Computed values

formula; space group; system; method; result; expt.
BaSr2Sc2O6; I4/mmm; (101) surface, 12.0 Å film; DFT-HSE06; surface energy 0.67 J m-2; -
ScHf3Ir12; P4/mmm; neutral Ir vacancy (V_Ir) (site 4 of 5), 32-atom cell; DFT-HSE06; density of states N(E) averaged over approximately E_F ± 0.4 eV 0.585 states/eV per atom; -
TlAuSe; C2/m; Sb-on-Se substitution (Sb_Se), 1 in 12; DFT-HSE06; density of states N(E) averaged over approximately E_F ± 0.4 eV 0.093 states/eV per atom; -
Sr2MgIn3Al4; P-4m2; -; DFT-r2SCAN; density of states N(E) averaged over approximately E_F ± 0.4 eV 0.246 states/eV per atom; -
V4AuAlC2; P-6m2; neutral Au-on-Al antisite, 32-atom cell; DFT-PBEsol; density of states N(E) averaged over approximately E_F ± 0.4 eV 0.550 states/eV per atom; -
ZrTi2Fe2Cu; I4mm; -; DFT-r2SCAN; "density of states N(E) averaged over approximately E_F ± 0.4 eV 0.656 states/eV per atom; enthalpy of mixing ΔH_mix from the P4/mmm end members Zr3Fe2Cu and Ti3Fe2Cu 35.39 meV atom⁻¹"; -
Y3Zn2Si4(001) surface; C2/m; 15.7 Å film; vdW-DF2; density of states N(E) averaged over approximately E_F ± 0.2 eV 0.373 states/eV per atom; -
TlNbOBr4; C2; sheet, 2 layers; optB88-vdW; cleavage energy 0.34 J m-2; -
LaPdSi(11-20) surface; P6_3/mmc; 4.2 Å film; DFT-r2SCAN; surface energy 1.33 J m-2; -
YPd3Ga4; P4/mmm; Ag-on-Pd substitution (Ag_Pd) (8-fold site), 16.7% Ag; DFT-PBEsol; density of states N(E) averaged over approximately E_F ± 0.4 eV 0.454 states/eV per atom; -
Ga2BN2P; Imm2; (100) surface, 4.8 Å film; DFT-r2SCAN; ionization potential 5.39 eV; -
La2YRhPd2Sn3(010) surface; Amm2; 19.6 Å film; BEEF-vdW; density of states N(E) averaged over approximately E_F ± 0.2 eV 0.541 states/eV per atom; -
HfPt3S8; C2/m; sheet, 2 layers; HSE06+D3; electron effective mass 0.31 m_e; -
Ca2Cu8SbAs3; Amm2; -; DFT-r2SCAN; "theoretical density 6.852 g/cm³; average nearest-neighbor distance 2.547 angstrom; lattice parameter along the a axis 3.958 angstrom; cell parameter along the b axis 10.65 angstrom; unit-cell parameter c 10.75 angstrom; average bond length from Sb to its 6 closest atoms 2.604 angstrom"; -
monoclinic Ga2S3; -; -; DFT-HSE06; "lattice parameter along the a axis 11.34 angstrom; cell parameter along the b axis 6.498 angstrom; unit-cell parameter c 7.075 angstrom"; a = 11.121, b = 6.409, c = 7.012 Å (powder, synchrotron X-ray diffraction, on the paper's own axes)
Ba3Au(11-20) surface; R-3m; 11.5 Å film; DFT-r2SCAN; surface energy 0.42 J m-2; -